{"formula": "TiSiC2", "sg": "R3m, rhombohedral", "xc": "PET-OMat-S (machine-learned potential)", "remark": "without LO-TO splitting", "highest optical phonon frequency at Γ [cm-1]": 733}
{"formula": "ZnLa4HgSe8", "sg": "I-4, tetragonal", "xc": "PET-MAD-S 1.6 (machine-learned potential)", "remark": "without LO-TO splitting", "highest optical phonon frequency at Γ [cm-1]": 202}
{"formula": "rock-salt CaO", "sg": "Fm-3m", "case": "+3% biaxial strain in the (001) plane, other dimensions held", "xc": "DFT-PBE", "remark": "without LO-TO splitting", "highest optical phonon frequency at Γ [cm-1]": 263, "experimental value": "unstrained CaO (Fm-3m): highest zone-centre phonon = 295 cm⁻¹ (infrared dielectric response)"}
{"formula": "NiAs-type SnCu", "sg": "P63/mmc", "xc": "DFT (LDA)", "remark": "without LO-TO splitting", "highest optical phonon frequency at Γ [cm-1]": 251}
{"formula": "half-Heusler MgCuSb", "case": "-1.5% biaxial strain in the (001) plane", "xc": "PET-MAD-S 1.6 (machine-learned potential)", "remark": "without LO-TO splitting", "highest optical phonon frequency at Γ [cm-1]": 227}
{"formula": "HfSiSe4", "sg": "P-4m2", "xc": "SevenNet-0 (machine-learned potential)", "remark": "without LO-TO splitting", "highest optical phonon frequency at Γ [cm-1]": 283}
{"formula": "Sc2O2Te", "sg": "I4/mmm, tetragonal", "xc": "MACE-MPA-0 (machine-learned potential)", "remark": "without LO-TO splitting", "highest optical phonon frequency at Γ [cm-1]": 529}
{"formula": "mercurous nitrate", "sg": "R3m, rhombohedral", "xc": "MACE-MPA-0 (machine-learned potential)", "remark": "doubtful: it relaxed to a cell whose proportions differ from the given one's by over 8%; without LO-TO splitting", "highest optical phonon frequency at Γ [cm-1]": 1267}
{"formula": "Sb3Te4", "sg": "P6_3/m, hexagonal", "xc": "MACE-MPA-0 (machine-learned potential)", "remark": "without LO-TO splitting", "highest optical phonon frequency at Γ [cm-1]": 147}
{"formula": "1T-hafnium disulfide", "case": "-2% biaxial strain in the (0001) plane", "xc": "DFT (LDA)", "remark": "without LO-TO splitting", "highest optical phonon frequency at Γ [cm-1]": 353, "experimental value": "unstrained HfS2 (P-3m1): highest zone-centre phonon = 336 cm⁻¹ (single crystal, Raman scattering)"}
{"formula": "marcasite-type ruthenium diantimonide", "xc": "DFT-PBE", "remark": "without LO-TO splitting", "highest optical phonon frequency at Γ [cm-1]": 232}
{"formula": "hexagonal hafnium diboride", "case": "-1.5% uniaxial strain along [0001]", "xc": "DFT-r2SCAN", "remark": "without LO-TO splitting", "highest optical phonon frequency at Γ [cm-1]": 805}
{"formula": "Al3InP4", "sg": "Amm2, orthorhombic", "xc": "DFT-PBE", "remark": "without LO-TO splitting", "highest optical phonon frequency at Γ [cm-1]": 421}
{"formula": "Ca2Cd2O3S", "sg": "P4/mmm, tetragonal", "xc": "MACE-MPA-0 (machine-learned potential)", "remark": "without LO-TO splitting", "highest optical phonon frequency at Γ [cm-1]": 471}
{"formula": "PdNi3GeSi3", "sg": "Pm, monoclinic", "xc": "PET-OMat-S (machine-learned potential)", "remark": "without LO-TO splitting", "highest optical phonon frequency at Γ [cm-1]": 377}
{"formula": "RbN2", "sg": "I4/mmm", "case": "-1.5% biaxial strain in the (100) plane", "xc": "DFT (LDA)", "remark": "without LO-TO splitting", "highest optical phonon frequency at Γ [cm-1]": 1963}
{"formula": "TaNbCr3Mn", "sg": "R3m, rhombohedral", "xc": "MACE-MPA-0 (machine-learned potential)", "remark": "without LO-TO splitting", "highest optical phonon frequency at Γ [cm-1]": 322}
{"formula": "La2YLuO6", "sg": "P3m1, trigonal", "xc": "MACE-MPA-0 (machine-learned potential)", "remark": "without LO-TO splitting", "highest optical phonon frequency at Γ [cm-1]": 532}
{"formula": "germanium tetrafluoride", "sg": "I4/mmm, tetragonal", "xc": "PBE+D3(BJ)", "remark": "without LO-TO splitting", "highest optical phonon frequency at Γ [cm-1]": 752}
{"formula": "Pd5TlSe", "sg": "P4/mmm, tetragonal", "xc": "DFT-r2SCAN", "remark": "without LO-TO splitting", "highest optical phonon frequency at Γ [cm-1]": 197}
{"formula": "Al2AsBi", "sg": "R3m, rhombohedral", "case": "on the lattice of Al2AsSb", "xc": "DFT-PBEsol", "remark": "without LO-TO splitting", "highest optical phonon frequency at Γ [cm-1]": 368}
{"formula": "Sn2GePb2", "sg": "R3m", "xc": "MACE-MPA-0 (machine-learned potential)", "remark": "without LO-TO splitting", "highest optical phonon frequency at Γ [cm-1]": 167}
{"formula": "IrPtAl2", "sg": "P4/mmm, tetragonal", "case": "+3% biaxial strain in the (001) plane", "xc": "SevenNet-0 (machine-learned potential)", "remark": "without LO-TO splitting", "highest optical phonon frequency at Γ [cm-1]": 383}
{"formula": "Ba2ZnTeO6", "sg": "Fm-3m", "xc": "DFT-PBEsol", "remark": "without LO-TO splitting", "highest optical phonon frequency at Γ [cm-1]": 678}